Simulation summary

At the HSE06 level, Ag2ZnSnTe4 [I-4] shows a calculated bandgap of 0.85 eV.

At the r²SCAN level, the (110) facet of tetragonal HfNiAu [I4mm] (non-spin-polarized) shows a specific surface energy of 1.63 J/m².

At the r2SCAN+U level, rhombohedral Zn2FeGaTi2(PO4)6 [R3] shows an enthalpy of formation of -2.50 eV atom⁻¹.

At the r²SCAN level, tetragonal Mg3ZnTe4 [I-42m] shows a shear modulus G of 16 GPa and a Young modulus of 41 GPa.

According to RPBE, rhombohedral Hf2NiAl3 [R-3m] has a RPBE adsorption energy difference E_ads(C) − E_ads(O) of 3.92 eV.

According to r2SCAN+rVV10, trigonal TlZrTe2 [P-3m1] has a calculated bandgap of 0.00 eV.

Experimentally, Ni2SiO4 (Pnma) has a volume of 10.10 Å³/atom (298 K, diffraction). At the r2SCAN+U+rVV10 level, nickel orthosilicate olivine shows a mean atomic volume of 10.1 Å³ per atom.

At the HSE06 level, L-LiTa3O8 shows a calculated minimum direct band gap of 5.32 eV and a calculated E_gap with SO coupling of 5.21 eV.

As measured, GaPO4 (P3121) has a band gap of 7.1 eV. According to HSE06, alpha-GaPO4 [P3121] has a calculated bandgap of 6.63 eV.

According to r2SCAN+rVV10, hexagonal strontium gallate [P6322] has an enthalpy of formation of -2.41 eV atom⁻¹.

According to r2SCAN+rVV10, Sc2Zr3N4 [C2/m] has a γ (most stable face and termination) of 1.75 J/m² and a Φ (lowest-energy face, lowest-energy termination) of 2.74 eV.

According to r²SCAN, Zr3Ni3Sb4 [I-43d] has a crystallographic density Dx of 8.28 g/cm3, an energy relative to competing phases of 16 meV/atom and a cohesive energy of 4.84 eV atom⁻¹.